PET-OMAD-S (machine-learned potential) gives ordered Ga0.25Sc0.75N (P-43m, #215) (constrained to the GaY3N4 lattice) a bulk modulus of 67 GPa. DFT-PBE predicts that niobium metal has a bulk modulus of 168 GPa. In experiments on it, the bulk modulus is 169 GPa (bcc). PET-OMAD-S (machine-learned potential) gives Ta2Mo (Fmmm, #69) a bulk modulus of 198 GPa. PET-OMat-S (machine-learned potential) predicts that CrMn2Sn (Fm-3m, #225) has a bulk modulus of 40 GPa. RPBE gives Hg2Zn2S3Se (P3m1, #156) a bulk modulus of 50 GPa. PET-MAD-S 1.6+D3(BJ) (machine-learned potential) gives SiPBr (Ima2) (remark: doubtful: it relaxed to a cell whose proportions differ from the given one's by over 8%) a bulk modulus of 15 GPa. SevenNet-0 (machine-learned potential) predicts that Ca2TiMnO6 (Fm-3m) (on the lattice of Sr2TiMnO6) has a bulk modulus of 130 GPa. DFT-r2SCAN predicts that MgZnSi4O10 (Amm2, #38) has a bulk modulus of 196 GPa. MACE-MPA-0 (machine-learned potential) gives CaMgPt3O8 (R3m, #160) a bulk modulus of 119 GPa. revPBE+D3(BJ) gives cadmium(II) selenide (P6_3/mmc, #194) a bulk modulus of 69 GPa. Experimentally, CdSe (wurtzite, P63mc) has a bulk modulus of 53.7 GPa. DFT-PBE predicts that Cu2ScGaO4 (P-3m1, #164) has a bulk modulus of 138 GPa. PET-MAD-S 1.6 (machine-learned potential) gives Pt2CuAl (I-4m2, #119) a bulk modulus of 189 GPa. PET-OMat-S (machine-learned potential) gives CuPtNiAl3 (Amm2, #38) a bulk modulus of 151 GPa. MACE-MPA-0 (machine-learned potential) gives Ge5Si7 (P3m1, #156) a bulk modulus of 80 GPa. rev-vdW-DF2 gives 2H-tungsten(IV) selenide a bulk modulus of 51 GPa. Experimentally, it has a bulk modulus of 72 GPa. DFT-PBEsol gives disodium acetylide (I4_1/acd, #142) a bulk modulus of 31 GPa. r²SCAN+rVV10 predicts that PbSiC2 (P-6m2, #187) has a bulk modulus of 70 GPa. Stillinger-Weber (force field) predicts that Hg3Zn3SeTe5 (P3m1, #156) has a bulk modulus of 49 GPa. DFT (LDA) gives In3GaSe3S (P3m1, #156) a bulk modulus of 31 GPa. PET-OMat-S (machine-learned potential) predicts that TaNbTiN3 (P-62m, #189) has a bulk modulus of 265 GPa. MACE-MPA-0+D3(BJ) (machine-learned potential) predicts that GaAlB2N4 (P-6m2, #187) has a bulk modulus of 133 GPa. DFT-PBEsol gives YSc2N3 (P2_1/m, #11) a bulk modulus of 193 GPa. DFT-PBEsol gives WC-type molybdenum monophosphide a bulk modulus of 237 GPa. Experiment gives MoP (P-6m2) a bulk modulus of 213 GPa (WC-type hexagonal, powder, 300 K, high-pressure synchrotron XRD). WC predicts that hcp lanthanum metal (P6_3/mmc, #194) (relaxed from hcp) has a bulk modulus of 27 GPa. Experimentally, La (hexagonal, P63/mmc) has a bulk modulus of 28 GPa.